Compound  Space group  Method  Result  experimental value
Cs3Ta(O2)4  I-42m  HSE06  calculated E_g^dir 5.67 eV; calculated SOC-corrected band gap 5.52 eV  -
GeSe  Cmc21  HSE06  calculated E_g^dir 0.97 eV  GeSe (Pnma): smallest direct gap = 1.15 eV (single crystal, room-temperature absorption)
ordered Zr0.5Ti0.5O2  I-4m2  r2SCAN  calculated E_g^dir 2.93 eV  Zr0.5Ti0.5O2 (alloy, Pbcn): band gap = 3.65 eV (diffuse reflectance at room temperature)
HgPO3Cl  P21  HSE06  calculated E_g^dir 4.47 eV  -
SrMg2Ge2O7  Cmcm  r2SCAN  calculated E_g^dir 4.09 eV  -
Tl2GeI4  Pbca  HSE06  calculated E_g^dir 1.90 eV  -
Rb2Pd3Te4  Fddd  HSE06  calculated E_g^dir 1.22 eV  -
Lu2O2S  P-3m1  HSE06+D3  calculated E_g^dir 4.30 eV; theoretical density 9.15 g/cm3; E_hull (compound itself excluded from the hull) -120 meV/atom  optical gap = 4.48 eV (at an unstated temperature, by diffuse reflectance, on a powder), density = 8.9 g/cm³